Calculated properties

monoclinic Pd8Co4Fe (C2/m), under 8 GPa / HISS / calculated energy gap 0.00 eV
tetragonal CuGeOS (P4/nmm) / r²SCAN+rVV10 / formation energy -0.57 eV atom⁻¹
monoclinic MoTiHf2O8 (C2/m) / DFT-PBEsol / DOS within ~0.4 eV of E_F 0.276 states/eV per atom / spin polarization ratio near the Fermi energy 87.44 % / maximum atom-resolved spin moment 1.529 μB
β-TeO2 (Pbca), under 6 GPa / HSE06+D3 / calculated smallest direct gap 3.259 eV; vs observed: TeO2 (Pbca) at ambient pressure: optical gap 3.7 eV (optical absorption)
tetragonal Cd4NiLa2Ge2 (I4/mmm) / DFT-r2SCAN / DOS within ~0.2 eV of E_F 0.445 states/eV per atom
hexagonal Ni2B (P63/mmc) / DFT-r2SCAN / DOS within ~0.2 eV of E_F 0.613 states/eV per atom / Hill-averaged shear modulus G_H 53.10 GPa / polycrystalline Young's modulus (Hill) 147.1 GPa / elastic tensor component C11 239.6 GPa / elastic tensor component C12 174.5 GPa / elastic tensor component C13 195.1 GPa
tetragonal CuRu4 (I4/m) / DFT-PBEsol / DOS within ~0.2 eV of E_F 1.254 states/eV per atom
tetragonal Ga5CoY (P4/mmm) / LDA (VWN) / DOS within ~0.2 eV of E_F 0.277 states/eV per atom
Al2SeSCl2 (Pm), -2.4% uniaxial strain along [010] / QSGW / calculated smallest direct gap 6.262 eV / median optical transition energy 10.27 eV
orthorhombic GaMg2SbN4 (Pmc21) / PET-MAD-S 1.6 (machine-learned potential) / atomic volume 13.0 Å3/atom
Cd4HgTe2Se3 (Cm) / DFT-PBEsol (remark: doubtful: it relaxed to a cell whose proportions differ from the given one's by over 8%) / atomic volume 30.7 Å3/atom
Ge4SiC5 (R3m) / DFT (LDA) / DOS within ~0.2 eV of E_F 0.158 states/eV per atom
tetragonal Sr2B2SiO7 (P-421m) / SevenNet-0 (machine-learned potential) / formation energy -2.83 eV atom⁻¹
Ti2Au4Cd3 (P-3m1) / HSEsol / calculated energy gap 0.00 eV
monoclinic Sc2Ge2O7 (C2/m), under 9 GPa / DFT-HSE06 / atomic volume 11.8 Å3/atom
cubic NiGe (P213) / SCAN+rVV10 / atomic volume 12.4 Å3/atom; vs observed: NiGe (Pnma): volume 13.40 Å³/atom (diffraction)
tetragonal PaAsSe (P4/nmm) / WC (remark: doubtful) / spin polarization ratio near the Fermi energy 17.74 %
orthorhombic TaLu2AlO7 (Cmcm) / DFT-r2SCAN / electron effective mass 0.39 mₑ
tetragonal Ni2CoRu5 (I4/mmm) / MS2 / DOS within ~0.2 eV of E_F 0.980 states/eV per atom / spin polarization ratio near the Fermi energy 0.57 % / maximum atom-resolved spin moment 1.469 μB
hexagonal GaPtZr (P-62m) / MACE-MPA-0 (machine-learned potential) / formation energy -0.98 eV atom⁻¹
cubic AgFr2Cl6 (Fm-3m), under 3 GPa / PET-MAD-S 1.6 (machine-learned potential) / atomic volume 27.4 Å3/atom
triclinic C8H7BrO2 (P-1), under 6 GPa / r²SCAN+D4 (remark: doubtful) / hole effective mass m_h* harmonically averaged over directions 1.931 mₑ
orthorhombic ordered AlP0.5As0.5 (Pmn21) / MACE-MPA-0 (machine-learned potential) / formation energy -0.55 eV atom⁻¹
cubic SnFeCe3 (Pm-3m) / MVS / calculated energy gap 0.00 eV
kyanite (Al2SiO5), uniaxial strain ε = -0.8% along [100] / rigid-ion Morse (force field) / atomic volume 9.0 Å3/atom; vs observed: unstrained Al2SiO5 (P-1): volume 9.17 Å³/atom (diffraction)
Nb4ZrB6 (Cmmm) / DFT-r2SCAN / DOS within ~0.4 eV of E_F 0.202 states/eV per atom
Ni3Sn-type InNi3, uniaxial strain ε = -2.4% along [0001] / DFT-PBEsol / DOS within ~0.2 eV of E_F 1.072 states/eV per atom / spin polarization ratio near the Fermi energy -33.99 % / maximum atom-resolved spin moment 0.163 μB / energy difference ΔE with respect to the unstrained lattice 5.261 meV/atom / uniaxial stress (tension positive) -5.973 GPa
trigonal VHf4S8Te2 (P3m1) / r²SCAN+rVV10 / DOS within ~0.4 eV of E_F 0.261 states/eV per atom / spin polarization ratio near the Fermi energy 40.47 % / maximum atom-resolved spin moment 1.500 μB
orthorhombic W6TaHfS12Se4 (Imm2), under 1 GPa / r²SCAN+D3(BJ) / atomic volume 18.8 Å3/atom
tetragonal Ni2GdGe2 (I4/mmm) / DFT-r2SCAN (remark: doubtful: it includes the strain energy of another functional's geometry) / formation energy -0.70 eV atom⁻¹
orthorhombic SnAuSr2 (Amm2) / HSEsol / atomic volume 32.2 Å3/atom
Rb2N2F (C2/m), on the lattice of K2N2F / DFT-r2SCAN / calculated energy gap 0.00 eV